DFT results

WTaC2 (space group P4/mmm), under biaxial strain of +3.6% in the (100) plane, other dimensions fixed; PBE; density of states within about 0.2 eV of the Fermi level 0.459 states/eV per atom; mean Fermi velocity 7.383 10⁵ m/s; mean in-plane stress, positive in tension 24.37 GPa
Na2Cl3 (space group R-3c); r2SCAN; volume 24 Å³ per atom
Cu3Mn (space group Pm-3m); LDA (remark: not the ground state; doubtful); mean Fermi velocity 2.712 10⁵ m/s
Al4PAsSb2 (space group Cm); MACE-MPA-0+D3(BJ) (machine-learned potential) (remark: without LO-TO splitting); highest zone-center phonon frequency 415 cm⁻¹
C14 Cr2Ta; r2SCAN; density of states within about 0.4 eV of the Fermi level 0.883 states/eV per atom
ScInN2 (space group P3m1), -2% biaxial strain in the (0001) plane; r2SCAN; energy relative to the unstrained cell 8.680 meV/atom; mean in-plane stress, positive in tension -4.799 GPa
Ag2AsO3F (space group C2/c), -3% uniaxial strain parallel to [100]; SevenNet-0 (machine-learned potential); volume 15 Å³ per atom
columbite TiO2, -2.4% biaxial strain parallel to (010); PET-OMat-S (machine-learned potential); volume 10 Å³ per atom [lab value: unstrained TiO2 (P42/mnm): volume = 10.41 Å³/atom (diffraction)]